AlC$_{2}$Hf$_{4}$Se (space group #187), neutral Se vacancy, calculated in a cell of 32 atoms / vdW-DF-cx / density of electronic states g(E) within roughly 0.4 eV on either side of the Fermi level 0.295 states/eV per atom
Ge$_{10}$PbS$_{2}$Se$_{10}$Sn (space group #8) / DFT-HSE06 / calculated energy gap 0.48 eV
Sr4RhAg2 (space group C2/m), (110) surface, 8.8 Å film / HSE12 / calculated energy gap 0.00 eV
α-MoO3 (space group Pnma), V substituting for Mo, 25% V / HISS / calculated occupied-unoccupied gap 1.820 eV / net spin magnetisation per cell 1 μ_B / largest on-site spin moment 0.758 μ_B
B$_{2}$K$_{2}$S$_{7}$ (space group #2), Ba replacing K, 1 in every 8 substituted / r²SCAN+D4 (remark: doubtful: it includes the strain energy of another functional's geometry) / substitution energy -1.14 eV
ordered Mg$_{0.25}$Zn$_{0.75}$O (space group #65), Cd replacing Zn (site 2 of 2), 1 in every 12 substituted / PET-OMat-S (machine-learned potential) / substitution energy 1.15 eV
hafnium tantalum aluminum carbide Hf$_{2}$Ta$_{2}$AlC$_{3}$ (space group #194) / DFT-r2SCAN / length of lattice vector a 3.189 Å / lattice parameter c 24.43 Å
vanadium titanium oxide V$_{2}$Ti$_{2}$O$_{7}$ (space group #2), (010) face, 15.0 Å slab / DFT-HSE06 (remark: doubtful: the cells may be in different spin or electronic states, so their differences needn't come from the stated change) / surface energy per unit area 0.64 J m-2
calcium gallium oxide CaGa$_{4}$O$_{7}$ (space group #15), W replacing Ca, 1 in every 4 substituted / DFT-HSE06 / substitution energy 8.57 eV
lanthanum iridium cobalt silicide La$_{2}$Ir$_{3}$CoSi$_{4}$ (space group #115) / GAM / density of electronic states g(E) within roughly 0.4 eV on either side of the Fermi level 0.537 states/eV per atom
Zr$_{2}$Ni$_{2}$In intermetallic (space group #65), (110) face, 7.5 Å slab / DFT-HSE06 (remark: doubtful: it includes the strain energy of another functional's geometry) / surface energy per unit area 2.01 J m-2
thortveitite-type Lu$_{2}$O$_{7}$Si$_{2}$, Sc replacing Lu, 16.7% Sc-doped / r²SCAN0+SOC / calculated largest eigenvalue gap in the neighborhood of the Fermi level 7.640 eV / calculated occupied-unoccupied gap 7.640 eV [measured: undoped Lu2O7Si2 (C2/m): optical gap 7.15 eV (10 K, exciton peak in synchrotron VUV luminescence excitation)]